First-principles data

hcp Co (space group P63/mmc), Au substituting for Co, 2.78% Au by PBEsol → lattice constant a 2.472 Å, unit-cell edge length c 3.987 Å, mean distance between the dopant and its 12 nearest neighbours 2.526 Å, change in average atomic volume 2.053 %
tin dioxide (SnO2) (space group No. 154), (0001)-oriented surface, slab thickness = 10.6 Å by PBEsol (remark: doubtful: it includes the strain energy of another functional's geometry) → surface energy per unit area 0.39 J/m^2
Hg4SeTe3 (space group No. 8) by PET-OMat-S+D3(BJ) (machine-learned potential) → heat of formation -0.09 eV per atom
SiSn (010) (space group No. 8), H-terminated 8.4 Å slab by r2SCAN → electron affinity χ 3.51 eV
Si4C3Sn (space group P3m1) by PBE → cell volume per atom 13.5 A^3/atom
AuInAsCl (100) (space group No. 31), slab thickness = 8.1 Å by LDA (remark: doubtful: it includes the strain energy of another functional's geometry) → surface energy per unit area 0.37 J/m^2
hexagonal nickel(II) telluride, nickel-site gallium, (0001)-oriented, in-plane biaxial strain of +0.5%, 1 of 16 sites doped by rev-vdW-DF2 (remark: doubtful: it includes the strain energy of another functional's geometry) → substitution energy 0.91 eV
BiInSe2Te (space group No. 160), sheet, 1-layer slab by HSE06 → calculated lowest direct bandgap 0.965 eV
Y2AsPO8 (space group I-4m2) by SevenNet-l3i5 (machine-learned potential) → heat of formation -2.69 eV per atom
Na2LiAg2F5 (space group No. 44) by vdW-DF (remark: doubtful: the cell and its end members may not have kept one structure) → formation energy referenced to the Immm phases of Na3Ag2F5 and Li3Ag2F5 6.179 meV/atom
Cd4TeSSe2 (space group Cm) by r2SCAN → average electron effective mass 0.11 m_e
CuPt-ordered InGaSb2 (11-20), slab thickness = 11.2 Å by PBE (remark: doubtful: it includes the strain energy of another functional's geometry) → surface energy per unit area 0.37 J/m^2
orthorhombic germanium selenide, sheet, 2L by HSE06@PBE → electron affinity χ 3.35 eV; vs experiment: GeSe (Pnma): electron affinity = 4.27 eV (ionisation energy less the band gap)
CaZrNb2O8 (space group No. 5), neutral niobium vacancy (site 1 of 2), supercell size: 24 atoms, reference: pure elements by PBEsol (remark: doubtful: it includes the strain energy of another functional's geometry) → E_f 16.09 eV
Ca2CuO2Br2, sheet by r2SCAN (remark: doubtful) → density of states within about 0.4 eV of the Fermi energy 0.113 states/eV per atom
lead selenite (PbSeO3), sheet by r2SCAN → ionization potential (IP) 6.17 eV
Li2ScBiS4 (space group No. 12) by PET-OMat-S+D3(BJ) (machine-learned potential) (remark: without LO-TO splitting) → highest phonon wavenumber at q = 0 (without LO–TO splitting) 326 cm^-1
zirconium nitride (ZrN) (space group No. 194), (10-10)-oriented surface, slab thickness = 8.2 Å by PBE → vacuum work function 3.36 eV; vs experiment: ZrN (Fm-3m): work function = 3.9 eV
zinc silicon nitride (ZnSiN2) (space group No. 160) by rev-vdW-DF2 → calculated largest gap near E_F 0.773 eV, calculated energy gap between occupied and unoccupied states 0.773 eV
HfPtTe4 (space group No. 12) by PBE+D3(BJ) → density of states within about 0.4 eV of the Fermi energy 0.439 states/eV per atom, polarization-averaged intraband plasma energy 2.704 eV, direction-averaged ρλ 31.77 10⁻¹⁶ Ω m²
tetragonal tungsten disilicide (001) (space group No. 139), slab thickness = 15.7 Å by MACE-MPA-0 (machine-learned potential) → surface energy per unit area 2.23 J/m^2
beta-cesium chloride (110), slab thickness = 4.9 Å by PBEsol → ionization potential (IP) 5.70 eV; vs experiment: CsCl (Pm-3m): ionisation energy = 7.71 eV (photoelectric threshold)
rock-salt TiN (space group Fm-3m), (001) surface, 8.5 Å film by revPBE (remark: doubtful: it includes the strain energy of another functional's geometry) → surface energy per unit area 1.12 J/m^2
CdMgTe2 (11-20) (space group No. 156), slab thickness = 9.3 Å by PBE → average nearest-neighbor distance ⟨d_NN⟩ 2.783 Å, z_max − z_min of the slab's atomic positions 7.465 Å, shortest interatomic contact 2.744 Å